Relaxed structures from a DFT study of Cd on B's site in BAs (F-43m)

They can include metastable forms and reference structures, such as a clean host or a free molecule. Learned potentials proposed many of the starting structures, and made any amorphous part.

A periodic cell (As27B26Cd, charge -1), relaxed in r2SCAN:
54
Lattice="-7.1767 0 7.1767 0 7.1767 7.1767 -7.1767 7.1767 0" pbc="T T T"
B -7.183 4.759 2.425
B -9.593 7.17 2.428
B -4.759 7.185 2.428
B -7.17 9.596 2.426
As -3.587 3.589 3.584
As -5.984 5.985 3.58
As -8.369 8.37 3.58
B -9.568 4.785 4.792
B -4.786 4.788 4.79
B -7.176 7.178 4.79
B -9.567 9.567 4.791
B -4.784 9.571 4.792
As -5.981 3.584 5.981
As -8.373 5.982 5.981
As -3.579 5.982 5.981
As -10.774 8.373 5.981
As -5.979 8.374 5.982
As -8.371 10.772 5.981
B -9.593 2.421 7.171
B -7.175 4.786 7.183
B -9.571 7.179 7.182
B -4.781 7.176 7.182
B -11.928 9.607 7.197
B -7.178 9.57 7.182
B -9.601 11.925 7.197
As -8.367 3.581 8.369
As -10.775 5.986 8.369
As -5.978 5.982 8.374
As -8.374 8.374 8.374
As -3.577 8.37 8.37
As -10.765 10.766 8.353
As -5.985 10.774 8.368
As -13.011 8.524 8.528
As -8.517 13.009 8.527
B -9.564 4.791 9.569
B -7.176 7.178 9.575
B -9.569 9.57 9.577
B -4.788 9.565 9.569
B -11.96 11.962 9.577
As -8.37 5.984 10.773
As -10.767 8.356 10.763
As -5.982 8.372 10.773
As -13.174 10.765 10.762
As -8.354 10.768 10.763
As -10.762 13.176 10.763
B -9.602 7.198 11.933
B -7.194 9.605 11.936
B -14.335 11.927 11.936
B -11.927 14.333 11.932
As -8.549 8.556 12.984
As -12.979 12.975 12.984
As -10.764 10.765 13.172
Cd -7.174 7.178 14.307
B -11.935 11.934 14.348

A periodic cell (As27B26Cd, charge +1), relaxed in r2SCAN:
54
Lattice="-7.1767 0 7.1767 0 7.1767 7.1767 -7.1767 7.1767 0" pbc="T T T"
B -2.419 0.018 2.42
B -4.786 2.392 2.393
B -0.015 2.424 2.422
B -7.161 4.758 2.419
B -4.755 7.161 2.423
As -3.588 3.589 3.591
As -5.981 5.983 3.607
As -8.372 8.373 3.607
B -2.395 2.397 4.793
B -4.782 4.781 4.792
B -7.176 7.178 4.791
As -5.995 3.591 5.979
As -8.374 5.981 5.982
As -3.589 5.995 5.979
As -10.764 8.36 5.98
As -5.978 8.375 5.983
As -8.358 10.765 5.98
B -4.787 2.393 7.143
B -2.389 4.787 7.142
B -7.181 4.787 7.178
B -9.569 7.172 7.178
B -4.783 7.183 7.178
B -7.172 9.568 7.178
As -8.374 3.59 8.369
As -10.766 5.978 8.368
As -5.985 5.988 8.365
As -8.368 8.367 8.365
As -3.587 8.378 8.368
As -10.765 10.766 8.395
As -5.979 10.764 8.368
As -12.997 8.537 8.602
As -8.53 12.998 8.595
B -9.567 4.787 9.57
B -4.795 4.796 9.562
B -7.176 7.177 9.565
B -9.558 9.56 9.562
As -8.367 5.985 10.765
As -10.755 8.368 10.775
As -5.986 8.37 10.765
As -13.164 10.771 10.773
As -8.366 10.762 10.772
As -10.772 13.163 10.774
B -7.168 4.754 11.92
B -9.598 7.181 11.92
B -4.754 7.174 11.919
B -7.185 9.601 11.92
B -11.958 9.572 11.961
B -9.571 11.96 11.961
As -8.556 8.564 12.995
As -12.972 12.964 12.993
As -10.764 10.765 13.178
Cd -7.167 7.182 14.296
B -9.598 9.603 14.346
B -11.93 11.928 14.347

A periodic cell (As27B26Cd, charge +1, atomic moments summing to 1.4 μB), relaxed in r2SCAN:
54
Lattice="-7.1767 0 7.1767 0 7.1767 7.1767 -7.1767 7.1767 0" pbc="T T T"
B -2.426 2.429 0.014
B -4.75 4.75 0.014
B -2.417 0.022 2.416
B -4.787 2.391 2.402
B -0.018 2.419 2.415
B -7.157 4.76 2.415
B -2.389 4.788 2.402
B -4.759 7.157 2.416
As -3.588 3.59 3.59
As -5.982 5.985 3.595
As -8.37 8.371 3.595
B -4.757 0.005 4.759
B -7.177 2.424 4.76
B -9.566 4.788 4.788
B -4.784 4.785 4.788
B -7.176 7.178 4.787
B -2.419 7.174 4.759
B -9.568 9.57 4.787
B -4.786 9.568 4.788
B -7.175 11.932 4.759
As -5.987 3.598 5.981
As -8.371 5.984 5.979
As -3.593 5.988 5.981
As -10.759 8.367 5.981
As -5.981 8.372 5.979
As -8.365 10.758 5.981
B -4.758 2.423 7.157
B -7.178 4.792 7.18
B -2.418 4.756 7.157
B -9.565 7.177 7.179
B -4.787 7.179 7.179
B -7.175 9.564 7.179
As -8.372 3.599 8.369
As -10.756 5.981 8.369
As -5.983 5.986 8.37
As -8.369 8.369 8.369
As -3.596 8.375 8.369
As -10.764 10.766 8.373
As -5.98 10.756 8.369
As -12.982 8.553 8.567
As -8.547 12.979 8.567
B -4.79 4.791 9.566
B -7.176 7.178 9.57
B -9.562 9.565 9.566
As -8.364 5.987 10.767
As -10.761 8.371 10.767
As -5.988 8.369 10.767
As -13.162 10.766 10.764
As -8.366 10.766 10.764
As -10.768 13.161 10.767
As -8.579 8.588 12.988
As -12.95 12.944 12.988
As -10.764 10.766 13.166
Cd -7.176 7.177 14.303

A periodic cell (As27B26Cd, charge +3), relaxed in r2SCAN with forces of up to 0.13 eV/Å left:
54
Lattice="-7.1767 0 7.1767 0 7.1767 7.1767 -7.1767 7.1767 0" pbc="T T T"
B -2.424 2.423 0.023
B -4.75 4.751 0.022
B -2.41 0.04 2.393
B -4.785 2.392 2.401
B -0.032 2.413 2.394
B -7.143 4.763 2.394
B -2.391 4.784 2.4
B -4.765 7.138 2.392
As -3.588 3.588 3.589
As -5.984 5.985 3.599
As -8.368 8.369 3.599
B -4.768 0.029 4.759
B -7.16 2.412 4.756
B -2.392 2.395 4.774
B -9.563 4.787 4.783
B -4.784 4.782 4.775
B -0.017 4.763 4.755
B -2.408 7.146 4.759
B -7.176 7.177 4.776
B -4.787 9.564 4.783
As -5.991 3.608 5.976
As -8.368 5.986 5.976
As -3.606 5.989 5.978
As -10.746 8.364 5.977
As -5.984 8.367 5.976
As -8.362 10.744 5.977
B -4.76 2.418 7.121
B -2.415 4.759 7.121
B -7.179 4.794 7.17
B -9.561 7.174 7.17
B -4.792 7.179 7.17
B -7.173 9.559 7.17
As -8.372 3.612 8.367
As -10.741 5.978 8.366
As -5.988 5.99 8.362
As -8.364 8.362 8.361
As -3.612 8.375 8.367
As -5.98 10.74 8.366
As -10.764 10.765 8.398
As -12.945 8.591 8.597
As -8.587 12.94 8.593
B -4.798 4.796 9.552
B -7.176 7.176 9.559
B -9.553 9.556 9.552
As -8.362 5.986 10.756
As -10.751 8.389 10.775
As -5.992 8.367 10.756
As -13.146 10.768 10.769
As -8.381 10.761 10.769
As -10.776 13.14 10.774
As -8.591 8.599 12.989
As -12.934 12.922 12.982
As -10.763 10.764 13.163
Cd -7.166 7.175 14.33

A periodic cell (As27B26Cd, atomic moments summing to 0.7 μB), relaxed in r2SCAN with forces of up to 0.14 eV/Å left:
54
Lattice="-7.1767 0 7.1767 0 7.1767 7.1767 -7.1767 7.1767 0" pbc="T T T"
B -2.419 0.007 2.428
B -0.006 2.422 2.426
B -7.17 4.757 2.426
B -4.756 7.171 2.428
As -3.588 3.59 3.587
As -5.981 5.983 3.594
As -8.372 8.373 3.594
B -9.568 4.785 4.788
B -4.783 4.785 4.793
B -7.176 7.178 4.791
B -9.57 9.571 4.793
B -4.783 9.571 4.788
As -5.988 3.587 5.98
As -8.373 5.981 5.981
As -3.582 5.989 5.979
As -10.77 8.366 5.98
As -5.979 8.374 5.981
As -8.364 10.769 5.979
B -4.768 2.413 7.169
B -7.177 4.787 7.181
B -2.408 4.766 7.168
B -9.57 7.176 7.181
B -4.782 7.18 7.18
B -7.175 9.569 7.18
As -8.371 3.586 8.367
As -10.771 5.982 8.368
As -5.981 5.985 8.37
As -8.371 8.371 8.369
As -3.581 8.374 8.368
As -10.764 10.766 8.373
As -5.981 10.77 8.367
As -13.005 8.53 8.568
As -8.524 13.002 8.568
B -9.565 4.789 9.57
B -4.789 4.791 9.569
B -7.176 7.178 9.571
B -9.563 9.565 9.569
B -4.787 9.566 9.57
As -8.368 5.985 10.77
As -10.762 8.363 10.767
As -5.984 8.371 10.77
As -13.168 10.768 10.765
As -8.361 10.764 10.766
As -10.767 13.169 10.767
B -9.601 7.191 11.926
B -7.189 9.604 11.927
B -14.34 11.928 11.927
B -11.927 14.341 11.926
As -8.555 8.563 12.986
As -12.974 12.969 12.986
As -10.764 10.766 13.172
Cd -7.176 7.177 14.303
B -9.597 9.602 14.347
B -11.931 11.93 14.347

A periodic cell (As27B26Cd, charge +2, atomic moments summing to 0.6 μB), relaxed in r2SCAN:
54
Lattice="-7.1767 0 7.1767 0 7.1767 7.1767 -7.1767 7.1767 0" pbc="T T T"
B -2.426 2.429 0.011
B -4.749 4.75 0.011
B -2.416 0.028 2.41
B -4.785 2.393 2.399
B -0.023 2.419 2.41
B -7.153 4.76 2.41
B -2.39 4.786 2.399
B -4.759 7.151 2.41
As -3.588 3.59 3.593
As -5.982 5.985 3.604
As -8.37 8.371 3.604
B -4.758 0.013 4.752
B -7.172 2.422 4.751
B -2.392 2.396 4.786
B -9.567 4.787 4.786
B -4.783 4.783 4.786
B -7.176 7.178 4.785
B -2.417 7.165 4.752
B -4.785 9.569 4.786
As -5.992 3.599 5.981
As -8.371 5.984 5.982
As -3.596 5.992 5.981
As -10.756 8.364 5.981
As -5.981 8.371 5.982
As -8.36 10.756 5.981
B -4.773 2.406 7.135
B -2.402 4.773 7.135
B -7.18 4.791 7.176
B -9.565 7.174 7.176
B -4.787 7.181 7.176
B -7.172 9.565 7.176
As -8.373 3.601 8.37
As -10.754 5.979 8.37
As -5.986 5.99 8.366
As -8.365 8.366 8.366
As -3.598 8.377 8.37
As -10.764 10.766 8.4
As -5.979 10.755 8.37
As -12.973 8.561 8.597
As -8.556 12.971 8.597
B -4.796 4.797 9.56
B -7.176 7.178 9.566
B -9.555 9.558 9.56
As -8.365 5.986 10.764
As -10.755 8.379 10.776
As -5.988 8.37 10.764
As -13.155 10.77 10.773
As -8.374 10.763 10.773
As -10.774 13.153 10.776
B -7.18 4.757 11.927
As -8.579 8.59 12.991
As -12.949 12.942 12.991
As -10.764 10.766 13.172
Cd -7.175 7.178 14.302

A periodic cell (As64B63Cd, charge +1), relaxed in r2SCAN:
128
Lattice="-9.5689 0 9.5689 0 9.5689 9.5689 -9.5689 9.5689 0" pbc="T T T"
B -4.787 4.787 0.011
B -7.13 7.128 0.005
B -2.403 0.017 2.406
B -4.78 2.389 2.393
B -7.173 4.775 2.399
B -9.565 7.131 2.44
B -4.785 7.178 2.396
As -3.586 3.585 3.587
As -5.98 5.977 3.591
As -8.37 8.376 3.595
As -10.75 10.766 3.59
B -4.784 0.02 4.787
B -7.179 2.389 4.791
B -9.561 4.787 4.784
B -4.784 4.782 4.788
B -0.008 4.787 4.79
B -11.954 7.181 4.79
B -7.176 7.177 4.788
B -2.392 7.178 4.787
B -9.565 9.57 4.79
B -4.784 9.573 4.787
B -11.96 11.958 4.783
As -5.984 3.584 5.986
As -8.372 5.981 5.984
As -3.588 5.978 5.983
As -10.762 8.375 5.986
As -5.979 8.372 5.982
As -13.155 10.764 5.986
As -8.37 10.765 5.984
As -10.766 13.149 5.981
B -9.569 16.695 7.13
B -7.163 0.015 7.164
B -11.962 4.798 7.178
B -7.179 4.787 7.181
B -14.35 7.181 7.186
B -9.567 7.18 7.18
B -4.784 7.178 7.179
B -11.96 9.57 7.181
B -7.175 9.57 7.178
B -14.358 11.958 7.181
B -9.569 11.959 7.179
B -11.965 14.344 7.176
B -7.175 14.351 7.179
As -8.379 3.59 8.38
As -10.765 5.987 8.376
As -5.982 5.982 8.373
As -13.155 8.376 8.379
As -8.372 8.375 8.374
As -3.59 8.376 8.373
As -15.552 10.765 8.39
As -10.764 10.763 8.376
As -5.981 10.765 8.372
As -13.16 13.149 8.375
As -8.371 13.148 8.374
As -10.766 15.527 8.373
Cd -9.565 0.039 9.567
B -9.569 4.795 9.571
B -4.781 4.787 9.562
B -11.962 7.18 9.574
B -7.177 7.18 9.569
B -14.352 9.57 9.576
B -9.569 9.57 9.572
B -4.786 9.57 9.567
B -16.696 12.025 9.588
B -11.962 11.959 9.572
B -7.176 11.959 9.572
B -9.568 14.345 9.572
B -12.005 16.699 9.569
As -10.76 3.59 10.762
As -13.156 5.982 10.769
As -8.374 5.987 10.766
As -15.548 8.376 10.771
As -10.766 8.374 10.768
As -5.983 8.376 10.763
As -13.157 10.764 10.77
As -8.373 10.763 10.766
As -3.586 10.767 10.752
As -10.766 13.148 10.768
As -5.979 13.149 10.768
As -15.522 13.189 10.768
As -13.189 15.511 10.767
As -8.371 15.527 10.769
As -10.934 17.716 10.939
As -17.754 10.94 10.963
B -11.959 4.787 11.961
B -7.176 4.799 11.965
B -9.571 7.18 11.963
B -4.787 7.181 11.956
B -16.691 9.586 12.02
B -11.962 9.57 11.965
B -7.178 9.57 11.962
B -19.118 12.027 12.017
B -14.351 11.965 11.966
B -9.569 11.959 11.964
B -11.961 14.351 11.965
As -10.767 5.982 13.158
As -13.158 8.372 13.16
As -8.377 8.376 13.156
As -15.518 10.757 13.191
As -10.768 10.765 13.159
As -5.984 10.765 13.157
As -17.942 13.191 13.189
As -13.158 13.152 13.161
As -8.373 13.15 13.162
As -10.763 15.513 13.191
As -15.55 15.552 13.159
As -13.173 17.929 13.175
B -7.184 7.181 14.352
B -9.573 9.57 14.354
B -16.743 11.966 14.358
B -11.963 11.965 14.355
B -14.353 14.361 14.356
As -10.766 8.375 15.549
As -13.187 10.757 15.522
As -10.764 13.19 15.524
As -17.944 15.511 15.519
As -15.535 17.929 15.537
As -8.388 10.766 15.554
As -15.548 13.153 15.551
As -13.157 15.552 15.553
B -12.014 9.586 16.694
B -14.354 11.965 16.746
B -9.587 12.023 16.699
As -10.955 10.939 17.755
As -17.771 17.711 17.773
As -13.185 13.189 17.945
As -15.518 15.512 17.947
B -12.011 12.024 19.122

A periodic cell (As64B63Cd, charge -1), relaxed in r2SCAN:
128
Lattice="-9.5689 0 9.5689 0 9.5689 9.5689 -9.5689 9.5689 0" pbc="T T T"
Cd -0.001 0.001 0.002
B -4.786 4.786 0
As -3.587 3.586 3.589
As -5.982 5.981 3.59
As -8.376 8.376 3.585
As -10.762 10.762 3.586
B -9.57 4.785 4.785
B -4.785 4.784 4.786
B -11.962 7.176 4.789
B -7.18 7.181 4.785
B -9.569 9.569 4.786
B -4.785 9.569 4.786
B -11.958 11.958 4.786
B -7.176 11.963 4.788
B -9.566 14.355 4.788
As -5.982 3.586 5.984
As -8.373 5.98 5.982
As -3.587 5.981 5.984
As -10.764 8.373 5.982
As -5.98 8.372 5.983
As -13.16 10.764 5.98
As -8.373 10.764 5.982
As -10.765 13.159 5.981
B -11.963 4.786 7.177
B -7.18 4.783 7.182
B -14.351 7.175 7.177
B -9.57 7.177 7.178
B -4.783 7.18 7.182
B -11.962 9.569 7.178
B -7.176 9.57 7.179
B -14.354 11.957 7.183
B -9.569 11.962 7.178
B -4.786 11.963 7.177
B -11.958 14.354 7.182
B -7.175 14.35 7.177
As -8.377 3.583 8.379
As -10.765 5.979 8.374
As -5.979 5.979 8.374
As -13.157 8.372 8.375
As -8.372 8.372 8.374
As -3.582 8.376 8.379
As -15.554 10.761 8.379
As -10.766 10.765 8.373
As -5.979 10.765 8.375
As -13.158 13.158 8.374
As -8.373 13.158 8.375
As -10.762 15.554 8.378
B -9.569 4.785 9.57
B -11.961 7.176 9.57
B -7.176 7.176 9.571
B -14.353 9.568 9.571
B -9.569 9.569 9.57
B -4.785 9.569 9.57
B -16.696 12.01 9.59
B -11.962 11.961 9.57
B -7.176 11.962 9.57
B -14.352 14.355 9.573
B -9.569 14.355 9.571
B -12.009 16.697 9.591
As -10.761 3.584 10.763
As -13.158 5.979 10.767
As -8.374 5.981 10.766
As -15.554 8.376 10.765
As -10.766 8.372 10.767
As -5.981 8.374 10.765
As -13.157 10.763 10.765
As -8.372 10.766 10.767
As -3.585 10.761 10.764
As -15.521 13.185 10.758
As -10.763 13.156 10.765
As -5.979 13.158 10.767
As -13.183 15.523 10.76
As -8.375 15.553 10.765
As -17.765 10.942 10.944
As -10.941 17.765 10.945
B -11.958 4.783 11.96
B -7.176 4.787 11.963
B -14.354 7.18 11.96
B -9.569 7.177 11.963
B -4.788 7.176 11.964
B -16.697 9.588 12.012
B -11.961 9.569 11.963
B -7.177 9.569 11.963
B -19.12 12.01 12.012
B -14.351 11.962 11.963
B -9.569 11.961 11.964
B -4.784 11.957 11.96
B -11.961 14.35 11.964
B -7.18 14.354 11.96
B -9.587 16.696 12.012
B -12.01 19.12 12.012
As -10.765 5.979 13.16
As -13.157 8.371 13.16
As -8.374 8.373 13.159
As -15.521 10.757 13.187
As -10.764 10.764 13.159
As -5.979 10.764 13.161
As -17.951 13.185 13.187
As -13.157 13.156 13.157
As -8.371 13.157 13.161
As -10.758 15.522 13.186
As -15.551 15.55 13.156
As -13.184 17.95 13.185
B -11.957 7.179 14.357
B -7.175 7.176 14.352
B -9.57 9.568 14.356
B -11.963 11.963 14.352
B -7.18 11.957 14.357
B -14.354 14.354 14.354
B -14.354 19.133 14.356
As -13.186 10.757 15.522
As -10.756 13.185 15.522
As -17.948 15.523 15.525
As -15.524 17.949 15.526
As -10.762 8.375 15.557
As -8.377 10.761 15.556
As -15.551 13.156 15.551
As -13.155 15.55 15.552
B -12.011 9.588 16.698
B -9.588 12.01 16.698
B -19.119 16.697 16.7
B -16.698 19.119 16.7
As -10.943 10.942 17.767
As -17.764 17.763 17.769
As -13.186 13.185 17.953
As -15.523 15.522 17.951
B -12.011 12.01 19.122
B -16.696 16.696 19.123

A periodic cell (As64B63Cd, charge +1), relaxed in r2SCAN with forces of up to 0.28 eV/Å left:
128
Lattice="-9.5689 0 9.5689 0 9.5689 9.5689 -9.5689 9.5689 0" pbc="T T T"
B -4.783 4.783 0.007
B -4.787 2.394 2.396
B -7.177 4.784 2.394
B -2.393 4.788 2.396
B -9.563 7.139 2.427
B -4.785 7.178 2.394
B -12.007 9.567 2.441
B -7.135 9.568 2.432
As -3.589 3.59 3.592
As -5.982 5.983 3.591
As -8.375 8.377 3.599
As -10.765 10.766 3.601
B -4.783 0.005 4.785
B -7.178 2.391 4.788
B -9.556 4.785 4.787
B -4.785 4.785 4.788
B -0.004 4.784 4.785
B -11.959 7.179 4.788
B -7.177 7.176 4.788
B -2.391 7.178 4.788
B -9.569 9.57 4.789
B -4.784 9.558 4.787
B -11.962 11.962 4.79
B -7.178 11.96 4.789
As -5.983 3.588 5.986
As -8.373 5.984 5.985
As -3.588 5.983 5.985
As -10.765 8.376 5.987
As -5.983 8.373 5.985
As -13.159 10.766 5.985
As -8.374 10.765 5.987
As -10.766 13.159 5.986
B -9.566 2.428 7.141
B -2.429 9.568 7.138
B -11.96 4.788 7.181
B -7.177 4.785 7.179
B -14.346 7.175 7.176
B -9.568 7.178 7.179
B -4.786 7.177 7.179
B -11.961 9.57 7.179
B -7.177 9.568 7.179
B -14.354 11.959 7.18
B -9.57 11.96 7.178
B -4.787 11.96 7.18
B -7.174 14.345 7.176
B -11.961 14.353 7.18
As -8.376 3.597 8.379
As -10.765 5.986 8.377
As -5.983 5.984 8.375
As -13.155 8.374 8.375
As -8.373 8.374 8.376
As -3.596 8.377 8.378
As -15.549 10.757 8.377
As -10.766 10.766 8.375
As -5.985 10.765 8.377
As -13.157 13.156 8.376
As -8.373 13.155 8.375
As -10.757 15.546 8.375
B -12.012 2.445 9.567
B -9.57 4.788 9.572
B -4.785 4.785 9.559
B -11.961 7.177 9.572
B -7.177 7.178 9.571
B -14.349 9.567 9.57
B -9.569 9.568 9.57
B -4.787 9.57 9.572
B -16.707 11.997 9.569
B -11.96 11.959 9.57
B -7.177 11.96 9.571
B -9.567 14.347 9.57
B -11.994 16.707 9.566
As -10.766 3.6 10.769
As -13.158 5.984 10.768
As -8.375 5.986 10.767
As -15.548 8.373 10.76
As -10.765 8.374 10.768
As -5.985 8.375 10.767
As -13.154 10.763 10.767
As -8.373 10.765 10.767
As -3.599 10.767 10.767
As -15.523 13.185 10.774
As -10.763 13.153 10.766
As -5.983 13.158 10.768
As -13.184 15.523 10.773
As -8.372 15.546 10.759
As -17.768 10.965 10.969
As -10.963 17.763 10.965
B -7.178 4.788 11.962
B -9.569 7.177 11.963
B -4.786 7.179 11.962
B -11.96 9.567 11.963
B -7.176 9.57 11.963
B -19.133 12.014 12.015
B -14.347 11.958 11.961
B -9.567 11.959 11.963
B -11.958 14.346 11.96
As -10.766 5.984 13.161
As -13.156 8.373 13.159
As -8.373 8.374 13.157
As -15.522 10.771 13.188
As -10.763 10.763 13.157
As -5.983 10.766 13.161
As -17.945 13.193 13.195
As -13.157 13.157 13.161
As -8.372 13.156 13.159
As -10.771 15.523 13.186
As -15.551 15.552 13.16
As -13.191 17.945 13.193
B -7.174 7.175 14.348
B -11.958 11.958 14.349
B -9.567 9.567 14.352
B -14.351 14.352 14.353
As -13.185 10.77 15.525
As -10.771 13.185 15.526
As -17.943 15.517 15.52
As -15.52 17.943 15.523
As -10.757 8.373 15.551
As -8.374 10.757 15.552
As -15.55 13.157 15.553
As -13.157 15.552 15.553
B -19.121 16.685 16.689
B -16.69 19.123 16.693
As -10.966 10.964 17.771
As -17.754 17.746 17.757
As -13.192 13.193 17.948
As -15.517 15.517 17.945
B -16.686 16.685 19.124
Cd -19.127 19.131 19.131

A periodic cell (As64B63Cd, atomic moments summing to 0.7 μB), relaxed in r2SCAN with forces of up to 0.20 eV/Å left:
128
Lattice="-9.5689 0 9.5689 0 9.5689 9.5689 -9.5689 9.5689 0" pbc="T T T"
B -4.785 4.784 0.003
B -4.787 2.393 2.395
B -7.179 4.785 2.392
B -2.393 4.788 2.394
B -4.785 7.179 2.392
As -3.589 3.589 3.591
As -5.982 5.982 3.59
As -8.375 8.377 3.595
As -10.765 10.766 3.596
B -4.785 0.004 4.786
B -7.18 2.39 4.789
B -9.562 4.785 4.786
B -4.785 4.785 4.787
B -0.001 4.784 4.786
B -11.962 7.178 4.787
B -7.178 7.178 4.787
B -9.57 9.57 4.788
B -4.784 9.564 4.787
B -11.962 11.962 4.789
B -7.176 11.961 4.788
As -5.983 3.588 5.984
As -8.373 5.981 5.984
As -3.588 5.982 5.984
As -10.765 8.373 5.984
As -5.981 8.372 5.983
As -13.159 10.766 5.984
As -8.373 10.765 5.984
As -10.765 13.159 5.984
B -11.961 4.788 7.179
B -7.179 4.784 7.18
B -14.347 7.174 7.176
B -9.569 7.177 7.179
B -4.785 7.178 7.18
B -11.962 9.569 7.178
B -7.177 9.568 7.178
B -14.356 11.958 7.181
B -9.569 11.961 7.178
B -4.787 11.961 7.178
B -7.174 14.346 7.176
B -11.959 14.354 7.181
As -8.377 3.591 8.38
As -10.765 5.983 8.376
As -5.981 5.981 8.374
As -13.156 8.372 8.375
As -8.372 8.373 8.375
As -3.592 8.377 8.377
As -15.553 10.756 8.376
As -10.766 10.765 8.374
As -5.982 10.764 8.375
As -13.157 13.155 8.374
As -8.372 13.155 8.375
As -10.757 15.549 8.374
B -9.57 4.787 9.572
B -4.785 4.785 9.564
B -11.961 7.177 9.572
B -7.177 7.177 9.571
Cd -19.131 9.566 9.566
B -14.351 9.568 9.57
B -9.569 9.569 9.571
B -4.786 9.57 9.572
B -16.703 11.999 9.577
B -11.961 11.96 9.57
B -7.176 11.96 9.571
B -9.568 14.349 9.57
B -11.997 16.705 9.574
As -10.765 3.595 10.768
As -13.16 5.981 10.767
As -8.374 5.982 10.767
As -15.551 8.372 10.761
As -10.765 8.373 10.768
As -5.982 8.373 10.767
As -13.156 10.763 10.766
As -8.372 10.765 10.768
As -3.594 10.766 10.767
As -15.523 13.183 10.767
As -10.763 13.154 10.766
As -5.981 13.159 10.768
As -13.183 15.524 10.766
As -8.372 15.549 10.759
As -17.77 10.956 10.964
As -10.96 17.77 10.962
B -7.177 4.787 11.963
B -9.569 7.177 11.964
B -4.785 7.178 11.963
B -16.699 9.577 12.007
B -11.961 9.568 11.963
B -7.176 9.569 11.964
B -19.129 12.016 12.018
B -14.349 11.96 11.962
B -9.568 11.96 11.963
B -11.958 14.349 11.96
B -9.572 16.705 11.999
B -12.013 19.132 12.015
As -10.765 5.981 13.161
As -13.157 8.373 13.159
As -8.372 8.372 13.159
As -15.521 10.762 13.188
As -10.763 10.763 13.158
As -5.982 10.766 13.162
As -17.948 13.191 13.194
As -13.155 13.156 13.157
As -8.372 13.156 13.159
As -15.549 15.549 13.157
As -10.764 15.524 13.186
As -13.192 17.949 13.194
B -11.96 11.96 14.35
B -16.741 16.743 14.349
B -11.959 7.179 14.356
B -9.568 9.567 14.353
B -14.351 14.351 14.352
As -13.186 10.763 15.522
As -10.765 13.184 15.525
As -17.943 15.517 15.519
As -15.517 17.944 15.52
As -10.758 8.373 15.554
As -8.373 10.756 15.555
As -15.55 13.155 15.551
As -13.156 15.549 15.551
B -12.005 9.577 16.7
B -9.575 12 16.706
B -19.117 16.686 16.69
B -16.689 19.116 16.691
As -10.962 10.956 17.773
As -17.756 17.75 17.758
As -13.192 13.191 17.949
As -15.517 15.517 17.946
B -12.016 12.017 19.131
B -16.687 16.687 19.119

A periodic cell (As27B26Cd, charge +1), relaxed in HSE06 with forces of up to 0.21 eV/Å left:
54
Lattice="-7.1767 0 7.1767 0 7.1767 7.1767 -7.1767 7.1767 0" pbc="T T T"
B -2.42 0.02 2.422
B -4.785 2.392 2.394
B -0.016 2.426 2.423
B -7.16 4.754 2.422
B -4.754 7.16 2.423
As -3.588 3.59 3.588
As -5.98 5.983 3.609
As -8.372 8.373 3.609
B -2.396 2.398 4.792
B -4.78 4.781 4.793
B -7.176 7.177 4.794
As -5.998 3.593 5.977
As -8.376 5.98 5.981
As -3.591 5.999 5.977
As -10.761 8.357 5.977
As -5.977 8.376 5.981
As -8.355 10.761 5.977
B -4.788 2.391 7.136
B -2.387 4.788 7.135
B -7.18 4.79 7.179
B -9.566 7.174 7.18
B -4.786 7.181 7.179
B -7.172 9.566 7.179
As -8.374 3.593 8.363
As -10.764 5.978 8.364
As -5.984 5.987 8.368
As -8.368 8.369 8.367
As -3.589 8.377 8.364
As -10.764 10.766 8.403
As -5.978 10.763 8.364
As -12.985 8.55 8.616
As -8.543 12.984 8.613
B -9.567 4.787 9.57
B -4.795 4.797 9.566
B -7.176 7.178 9.567
B -9.557 9.558 9.567
As -8.367 5.985 10.762
As -10.758 8.368 10.774
As -5.985 8.37 10.762
As -13.164 10.77 10.772
As -8.366 10.763 10.771
As -10.771 13.164 10.773
B -7.167 4.753 11.918
B -9.6 7.183 11.918
B -4.752 7.173 11.918
B -7.186 9.603 11.918
B -11.958 9.572 11.963
B -9.571 11.96 11.962
As -8.556 8.566 12.991
As -12.972 12.965 12.99
As -10.764 10.766 13.176
Cd -7.173 7.179 14.297
B -9.601 9.605 14.344
B -11.928 11.927 14.344

A periodic cell (As27B26Cd, net moment 1 μB), relaxed in HSE06 with forces of up to 0.23 eV/Å left:
54
Lattice="-7.1767 0 7.1767 0 7.1767 7.1767 -7.1767 7.1767 0" pbc="T T T"
B -2.421 0.008 2.429
B -4.786 2.391 2.394
B -0.006 2.425 2.428
B -7.169 4.754 2.428
B -4.754 7.171 2.429
As -3.588 3.589 3.586
As -5.982 5.984 3.596
As -8.37 8.372 3.596
B -9.57 4.783 4.789
B -4.782 4.784 4.792
B -7.176 7.178 4.795
B -9.57 9.572 4.792
B -4.782 9.572 4.789
As -5.991 3.591 5.978
As -8.375 5.98 5.979
As -3.587 5.993 5.978
As -10.765 8.363 5.978
As -5.978 8.376 5.979
As -8.361 10.765 5.978
B -4.769 2.411 7.164
B -7.178 4.788 7.182
B -2.407 4.768 7.164
B -9.567 7.176 7.182
B -4.785 7.18 7.182
B -7.175 9.567 7.182
As -8.372 3.588 8.364
As -10.768 5.981 8.365
As -5.981 5.984 8.37
As -8.371 8.371 8.37
As -3.584 8.374 8.364
As -10.764 10.766 8.375
As -5.98 10.768 8.364
As -12.998 8.537 8.578
As -8.53 12.996 8.578
B -9.566 4.788 9.571
B -4.79 4.791 9.573
B -7.176 7.178 9.571
B -9.563 9.564 9.573
As -8.368 5.985 10.764
As -10.762 8.36 10.767
As -5.984 8.371 10.764
As -13.171 10.767 10.767
As -8.358 10.765 10.767
As -10.766 13.172 10.767
B -9.6 7.191 11.926
B -7.19 9.603 11.927
B -14.339 11.929 11.927
B -11.929 14.341 11.926
As -8.551 8.559 12.987
As -12.978 12.973 12.988
As -10.764 10.766 13.175
Cd -7.176 7.178 14.296
B -9.597 9.602 14.345
B -11.932 11.931 14.345
